| formula | space group | case | method | remark | result | measured |
|---|---|---|---|---|---|---|
| CdZn3Te4 | I-42m | - | r²SCAN | - | mean atomic volume 30.1 Å³ per atom | - |
| orthorhombic palladium disulfide | Pbca | - | rev-vdW-DF2 | - | theoretical band gap 0.00 eV | band gap 0.7 eV |
| Pt$_2$Se$_3$S | P$\bar{3}$m1 | - | HSE06 | - | theoretical band gap 0.32 eV | - |
| K$_3$BaPr$_4$CuSeS$_8$ | Pmm2 | - | HSE06 | 4f levels left out | theoretical min. direct gap 0.95 eV | - |
| Rb$_2$Si$_4$O$_9$ | P$\bar{1}$ | - | r²SCAN | - | B$_0$ 26 GPa | - |
| NdCrS$_3$ | Pnma | - | r²SCAN | - | electron density-of-states effective mass 0.53 m_0; m*$_{DOS}$,h 0.72 m_0; smallest splitting between the lowest and next conduction bands near the conduction band minimum 0.40 eV; smallest principal value of the conduction-band effective mass tensor 0.36 m_0; electron effective mass in the heaviest direction 0.82 m_0; energy separation between the CBM and the opposite-spin conduction band edge 0.00 eV | - |
| Mg3Ta6O11 | P-3m1 | - | r²SCAN | - | formation enthalpy -2.69 eV atom⁻¹ | - |
| Mg$_2$Ga$_2$(CN$_2$)$_5$ | P1 | - | r2SCANh | without LO-TO splitting | highest-frequency Γ mode without LO–TO splitting 2216 cm^-1 | - |
| Mo$_3$C$_2$ | Pnnm | - | r²SCAN | - | Fermi-surface variation of the superconducting energy gap Δ calculated with r2SCAN 26 %; ξ$_0$ (clean limit, r2SCAN) 24 nm; r2SCAN London penetration depth λ$_L$ in the clean limit 69 nm; r2SCAN-calculated λ × mean-squared phonon energy 934 meV²; ω$_{log}$ (r2SCAN) 22.8 meV | - |
| Cs1 P2 Se6 Y1 | P312, trigonal | - | an independent-particle absorption spectrum (r2SCAN+rVV10, shifted to HSE06's gap) | - | Δn(ω→0) in the IPA 0.238; spread of the absorption onset energy E$_{onset}$ between polarisations 0.00 eV; independent-particle refractive index in the long-wavelength limit 2.22; IPA optical dielectric constant 4.92; theoretical energy of the absorption threshold above the fundamental gap 0.28 eV | - |
| RaNiO$_3$ | P6$_3$/mmc | temperature: 300, mass of: Ra, mass: 39.0 | Boltzmann equation in r2SCAN+U, with Ra's mass set to 39 | - | interband tunnelling share of the lattice thermal conductivity at 300 K (Boltzmann equation, r²SCAN+U, modified mass for one element) 2.55 %; four-phonon scattering fraction for heat-carrying phonons at 300 K (BTE, r2SCAN+U, one element's mass changed) 14.0 %; mean free path Λ$_{50}$ at which the normalised cumulative κ$_{lat}$ reaches 0.5 (r²SCAN+U BTE, one element's mass modified, T = 300 K) 23.3 nm; a-axis lattice thermal conductivity at 300 K (BTE, r2SCAN+U, atomic mass of one element modified) 5.82 W m⁻¹ K⁻¹; κ$_{lat}$,b(300 K) from r²SCAN+U BTE calculations with the mass of one atomic species changed 5.82 W m⁻¹ K⁻¹; lattice thermal conductivity along the c axis at 300 K (BTE, r2SCAN+U, one element's mass altered) 39.99 W m⁻¹ K⁻¹ | - |
| ZnGaSbTe | R3m | - | G₀W₀@r2SCAN, with spin-orbit coupling where it matters, at 300 K | - | DOS mass of holes m$_{dh}$ from G0W0 quasiparticle bands 0.30 m_0 | - |
| Ga2SiS | I-42d | - | TASK | - | theoretical energy difference ΔE$_g$ between the smallest direct and fundamental band gaps in TASK 0.23 eV | - |
| Sr$_2$Bi$_2$ZnTi$_3$O$_{12}$ | Cm | - | r2SCAN, at 0 K, by one route | - | spontaneous electric polarisation (P$_s$) 119.9 μC/cm² | - |
| WAsS | R$\bar{3}$m | - | r2SCAN+rVV10 | - | formation enthalpy -0.39 eV atom⁻¹ | - |
| ScTi2B2N2 | P63/mmc | spin-orbit: if heavy | r²SCAN | - | lowest principal value of ρ$_e$-ph at 300 K from r2SCAN with any correction for spin-orbit interaction 30.83 micro-ohm cm; maximum-to-minimum directional resistivity ratio from r2SCAN with any spin-orbit coupling correction 1.35; Ziman resistivity ρ$_e$-ph at T = 77 K 1.40 micro-ohm cm; temperature coefficient of the phonon-limited resistivity at 300 K (r2SCAN, with any spin-orbit correction) 0.491 % per K; Drude relaxation time at 300 K (r2SCAN, with any spin-orbit correction) 10.7 fs; r²SCAN intraband plasma frequency with spin-orbit coupling correction, if any 3.69 eV | - |
| LaRh$_3$O$_6$ | Pnma | - | r²SCAN | - | magnetic moment 0.00 μ_B/atom | - |
| Pb$_3$As$_2$ | R$\bar{3}$m | - | vdW-DF3-opt2 | - | volumetric mass density 8.80 g/cm^3; decomposition energy (negative if stable) -15 meV per atom; electronic density of states at the Fermi level N(E$_F$) 0.21 per eV per atom | - |
| ScRu$_2$Sb | Fm$\bar{3}$m | - | PBEsol | - | B$_0$ 203 GPa | - |
| β-calcium digermanide | - | - | r²SCAN | - | B$_0$ 57 GPa | - |
| Tl$_2$HgSe$_2$ | I4/mmm | - | r2SCAN+rVV10 | - | mean atomic volume 32.5 Å³ per atom | - |
| Y$_2$AlTeSeBr$_3$Cl$_2$ | C2 | - | HSE06 | - | theoretical band gap 3.65 eV | - |
| Ca$_6$SiBi$_2$(011) surface | P2$_1$/c | - | r²SCAN | - | work function φ 2.87 eV | - |
| molybdenum(IV) telluride (MoTe$_2$) | R$\bar{3}$m | temperature: 600, carriers: electrons, doping: 19 | AMSET, without screening, in r2SCAN with spin-orbit coupling | - | μ$_n$ at 600 K from AMSET 106 cm²/Vs; AMSET thermopower at n = 10¹⁹ cm⁻³ and T = 600 K -504 uV/K; n-type PF_max at 600 K calculated with AMSET 76.2 μW/(cm K²) | - |
| Zr3Al2SiC5 | P63mc | - | r2SCAN+rVV10 | - | magnetic moment 0.00 μ_B/atom | - |
| NbAlB4 | P6/mmm | spin-orbit: if heavy | r2SCAN with the coupling to phonons | - | Sommerfeld coefficient γ (r2SCAN, SOC-corrected where applicable) 1.94 mJ/(mol K²) | - |
| Cs$_3$LiZnSe$_2$I$_2$ | I$\bar{4}$m2 | - | r²SCAN | - | theoretical min. direct gap 2.64 eV; theoretical fundamental gap including spin–orbit effects 2.51 eV | - |
| BeAl$_4$S$_7$ | C2/m | - | HSE06 | - | κ$_{lat}$ (a axis, 300 K, HSE06 BTE) 2.36 W m⁻¹ K⁻¹; phononic thermal conductivity κ$_{ph}$ parallel to the crystallographic b axis at 300 K from the BTE at the HSE06 level 4.69 W m⁻¹ K⁻¹; κ$_L$,c (300 K, BTE, HSE06) 3.11 W m⁻¹ K⁻¹; Λ at κ$_{cum}$/κ$_L$ = 0.5 (HSE06 phonon BTE, 300 K) 8.1 nm; orientation-averaged phonon thermal conductivity at 300 K excluding phonon-isotope scattering (BTE with the HSE06 hybrid functional) 3.36 W m⁻¹ K⁻¹; relative weight of the four-phonon channel in the scattering of phonons that carry heat, from HSE06-based Boltzmann transport at 300 K 18.5 % | - |
| AcZnIn | P6$_3$mc | - | r2SCAN+rVV10 | - | volumetric mass density 8.09 g/cm^3; decomposition energy (negative if stable) -25 meV per atom; cohesive energy per atom 3.24 eV atom⁻¹; electronic density of states at the Fermi level N(E$_F$) 0.12 per eV per atom | - |
| CsRbCdSnTe$_4$ | I222 | - | r2SCAN+rVV10 | - | formation enthalpy -0.81 eV atom⁻¹ | - |
| ScTa$_3$S$_6$ | R32 | temperature: 300, mass of: Ta, mass: 92.9 | Boltzmann equation in r2SCAN, with Ta's mass set to 92.9 | - | orientation-averaged phonon thermal conductivity at 300 K from the Boltzmann transport equation using r²SCAN and a modified mass for one element 23.33 W m⁻¹ K⁻¹; lattice thermal conductivity along the most conductive direction at 300 K (BTE, r2SCAN, atomic mass of one element changed) 29.61 W m⁻¹ K⁻¹; lowest directional κ$_L$ at 300 K (r2SCAN, phonon BTE, mass of one element altered) 10.78 W m⁻¹ K⁻¹; ratio of κ$_{ph}$ along the most conductive direction to that along the least conductive at 300 K with one element assigned a different mass (Boltzmann transport, r²SCAN meta-GGA) 2.75; isotopically pure average lattice thermal conductivity at 300 K (r2SCAN, BTE, one element's mass changed) 23.50 W m⁻¹ K⁻¹; mean phonon Γ/ω at 300 K (r2SCAN BTE, atomic mass of one species altered) 0.42 % | - |
| Mo2AlGe3 | P4mm | - | r2SCAN, with independent particles | - | imaginary part of the film's refractive index at 365 nm 3.32; refractive index n of the film at 365 nm 4.18 | - |